GaIn2Sb2As (P3m1) | MACE-MPA-0 (machine-learned potential) | formation enthalpy: -0.12 eV per atom
Zr$_{3}$Ag (Pm-3m, #221) | GGA-PBEsol | a-axis lattice constant: 4.344 Å | volumetric mass density: 7.728 g/cm^3 | mean nearest-neighbour distance: 3.072 Å | d$_{min}$(Ag–first shell): 3.072 Å | longest Ag–neighbour distance in the first coordination sphere: 3.072 Å
BaZn$_{2}$As$_{2}$ (Pnma, #62), -1.5% [100] uniaxial strain | LDA | average volume per atom: 21.6 Å3/atom; vs experiment: unstrained BaZn2As2 (Pnma): volume = 23.19 Å³/atom (diffraction)
wurtzite GaN (P63mc) | LAK | softest optical mode frequency at q = 0 (negative if unstable): 154.2 cm^-1
HfSnSi$_{2}$O$_{8}$ (I-4m2, #119) | GGA-PBE | theoretical lowest direct bandgap: 2.871 eV
Nb2TiVS8 (Cm), +3% biaxial strain in the (001) plane | PET-OMat-S (machine-learned potential) | average volume per atom: 22.7 Å3/atom
TiNb$_{4}$Ru$_{5}$ (P4/mmm, #123) | GGA-PBEsol | density of states within about 0.2 eV of the Fermi energy: 1.015 states/eV per atom
rutile HfO$_{2}$ (P4$_{2}$/mnm, #136) | LDA | average volume per atom: 12.1 Å3/atom; vs experiment: HfO2 (P21/c): volume = 11.53 Å³/atom (diffraction)